Bi2Te3-type In2Te3 in R-3m by LDA -> volume 29.3 Å³/atom; vs experiment: In2Te3 (F-43m): volume = 35.18 Å³/atom (diffraction)
Al2In3N5 in Imm2 by r2SCAN (remark: without LO-TO splitting) -> highest zone-center phonon frequency 717 cm-1
RhCaGeSi2 in I4mm by PET-OMat-S (machine-learned potential) -> shear modulus (Hill average) 25.26 GPa, Young's modulus (Hill average) 69.50 GPa, elastic constant C11 101.8 GPa, elastic constant C12 86.67 GPa, elastic constant C13 80.47 GPa, elastic constant C33 152.6 GPa
Ca2NI in P6_3/mmc, ε_biax = +2% in the (10-10) plane by HSE06 -> calculated band gap 3.29 eV
BaCaPt2O6 in Amm2 by PBEsol (remark: doubtful) -> mean electronic relative permittivity 8.121, long-wavelength refractive index (mean over directions) 2.850
InAl2N3 in P-3m1, at 1.5 GPa by r2SCAN -> lattice constant a 2.995 Å, lattice constant c 7.439 Å, density 6.058 g/cm³, mean distance to the nearest neighbour 2.091 Å, shortest distance from In to its first shell of neighbours 2.264 Å, longest distance from In to its first shell of neighbours 2.264 Å
Bi2AuGa in R3m by WC -> density of states within about 0.2 eV of the Fermi level 0.533 states/eV per atom, mean Fermi velocity 5.885 10⁵ m/s
zinc-blende BeS in F-43m by GAM -> volume 14.9 Å³/atom
Sr2CaBN3 in P4/mmm by PBEsol -> formation energy -1.06 eV/atom
GaN in P4_2/mnm by vdW-DF3-opt2 -> volume 12.1 Å³/atom; vs experiment: GaN (P63mc): volume = 11.52 Å³/atom (diffraction)
NiRhRu2 in P2/m by MS-PBEl (remark: doubtful: the average over energy may be far from the value at the Fermi level itself, and can even change the other way) -> density of states within about 0.2 eV of the Fermi level 1.245 states/eV per atom
Zn4TaNbN6 in Cm by HSE06 -> bulk modulus 153 GPa
SnGe2STe2 in P3m1, at 1 GPa by r2SCAN -> lowest optical phonon at the zone centre (negative if imaginary) 51.80 cm⁻¹, mean lattice thermal conductivity at 300 K 1.826 W/(m K), lattice thermal conductivity across the c axis at 300 K 2.235 W/(m K), lattice thermal conductivity along the c axis at 300 K 1.007 W/(m K), mean lattice thermal conductivity at 300 K with a single isotope of each element 1.848 W/(m K)
Sc3BiSeTe5 in Cm by vdW-DF2 -> volume 34.0 Å³/atom
Mg2ZnAl in P63/mmc by MS-PBEl -> density of states within about 0.2 eV of the Fermi level 0.351 states/eV per atom
TiCaO3 in Imma by PBEsol -> mean electronic relative permittivity 6.285, long-wavelength refractive index (mean over directions) 2.507; vs experiment: TiCaO3 (Pnma): electronic permittivity = 6 (square of refractive index); TiCaO3 (perovskite, Pnma): refractive index = 2.38 (at 589 nm, single value)